* InAlBAs3 [Cm]: PBEsol computed band gap 0.28 eV
* 2H-WTe2 [P63/mmc], +1.6% [0001] uniaxial strain, lateral dimensions fixed: LDA energy relative to the unstrained cell 0.896 meV/atom, uniaxial stress, positive in tension 0.711 GPa
* Al2B4As3Sb3 [P3m1]: PET-MAD-S 1.6 (machine-learned potential) bulk modulus 90 GPa
* Tl2HgSiSe4 [I-42m], biaxial ε∥ = +3%, (100) plane: HSE06 computed smallest direct gap 1.623 eV, energy relative to the unstrained cell 8.228 meV/atom, mean in-plane stress, positive in tension 1.513 GPa
* VTe2 [P-6m2], biaxial ε∥ = -1%, (0001) plane: SOGGA magnetic moment 0.29 μB per atom
* rock salt AgBr [Fm-3m]: r2SCAN mean electronic relative permittivity 5.226, long-wavelength refractive index (mean over directions) 2.286, birefringence (extraordinary less ordinary index) 0.000; vs experimental value: electronic permittivity 4.6 (from n squared), refractive index 2.2 (mid-IR optics)
* BiOF [R-3m]: PET-OMat-S (machine-learned potential) volume 15.9 Å³ per atom; vs experimental value: BiOF (P4/nmm): volume 14.66 Å³/atom (diffraction)
* TiO2(B) [C2/m], +0.5% uniaxial strain along [001]: r2SCAN volume 11.9 Å³ per atom; vs experimental value: unstrained TiO2 (P42/mnm): volume 10.41 Å³/atom (diffraction)
* TlCdAsCl6 [P312]: r2SCAN density 3.700 g/cm³, mean distance to the nearest neighbour 2.605 Å, lattice constant a 6.673 Å, lattice constant c 7.034 Å, mean distance from the As site to its 6 nearest neighbours 2.515 Å
* Ta3MoAu2 [Amm2]: PBEsol computed band gap 0.00 eV
* CuPS3 [P42/mnm], at 6 GPa: PBEsol lowest optical phonon at the zone centre (negative if imaginary) 42.48 cm⁻¹
* Ti2WCu [P4/mmm]: AM05 density of states within about 0.2 eV of the Fermi level 0.989 states/eV per atom, mean Fermi velocity 3.306 10⁵ m/s
* ordered Hf0.5Zr0.5SeTe [Cm], biaxial ε∥ = +1.5%, (100) plane: optB88-vdW density of states within about 0.2 eV of the Fermi level 0.118 states/eV per atom
* ZrPtGe [F-43m]: PET-OMat-S (machine-learned potential) lowest optical phonon at the zone centre (negative if imaginary) 167.3 cm⁻¹
* BaSr2Bi2 [P-3m1]: revPBE0 computed band gap 1.94 eV
* GaVO4 [Cmcm]: PET-OMAD-S (machine-learned potential) bulk modulus 99 GPa